DFT results

hybrid DFT (HSE06) gives HgSbAs [P3m1] (remark: doubtful: it relaxed to a cell whose proportions differ from the given one's by over 8%) a calculated band gap of 0.0 eV. hybrid DFT (HSE06) predicts that tetragonal URh2Ge2 [P4/nmm] (remark: not the ground state) has a density of states within about 0.2 eV of the Fermi level of 0.347 states/eV per atom, a spin polarisation near the Fermi level of 8.44 % and a largest spin moment on one atom of 2.151 μB. DFT (LDA) gives ordered SnSe$_{0.5}$Te$_{0.5}$ [Pmn2$_{1}$] a hole mass (harmonic mean over directions) of 0.206 m_e. hybrid DFT (HSE06) gives SrNbNO2 [Ima2] (at 15 GPa) a calculated smallest direct gap of 2.314 eV. Measurements on SrNbNO2 (perovskite, I4/mcm) at ambient pressure find a band gap of 1.8 eV (powder, UV-vis diffuse reflectance spectroscopy). vdW-DF2 gives ZrSeTe [P2$_{1}$/m] a calculated band gap of 0.0 eV. HSE12 predicts that Cu$_{2}$Al$_{3}$ [P$\bar{3}$m1] (+2.4% uniaxial strain along [1-100], other dimensions held) has a calculated band gap of 0.0 eV. HSE06+D3 gives CF$_{4}$ [C2/c] (at 8 GPa) a lowest optical phonon at the zone centre (negative if imaginary) of 88.03 cm⁻¹. hybrid DFT (HSE06) predicts that Ca$_{4}$Au$_{2}$Se [P2$_{1}$/m] has a calculated band gap of 0.0 eV. rVV10 gives Na$_{2}$H$_{11}$PO$_{8}$ [Pmn2$_{1}$] (-1.5% uniaxial strain along [100]) a volume of 9 Å³ per atom. Measurements on unstrained Na2H11PO8 (Pmn21) find a volume of 9.40 Å³/atom (diffraction). rev-vdW-DF2 predicts that BaCaHgAs2 [Cmc21] (remark: doubtful: it includes the strain energy of another functional's geometry) has a formation energy of -1.0 eV per atom. GFN1-xTB (tight binding) predicts that willemite-II Si$_{3}$N$_{4}$ (+1.5% biaxial strain in the (001) plane) has a volume of 11 Å³ per atom. As measured, unstrained Si3N4 (P63/m) has a volume of 10.42 Å³/atom (diffraction). rVV10 predicts that ordered CdTe$_{0.375}$Se$_{0.625}$ [Cm] has a formation energy of -0.4 eV per atom. DFT (r2SCAN) gives Fe$_{6}$N [P$\bar{3}$1m] a density of states within about 0.2 eV of the Fermi level of 0.820 states/eV per atom, a spin polarisation near the Fermi level of -48.42 % and a largest spin moment on one atom of 2.660 μB. DFT (PBEsol) gives Al$_{5}$Ga$_{3}$N$_{4}$As$_{4}$ [R3m] a calculated band gap of 0.0 eV. PET-OMat-S (machine-learned potential) gives TaMo$_{5}$W$_{3}$ [Imm2] a volume of 16 Å³ per atom. HSE06+D3 gives In$_{7}$GaSe$_{5}$S$_{3}$ [P3m1] (at 4.5 GPa) a volume of 25 Å³ per atom.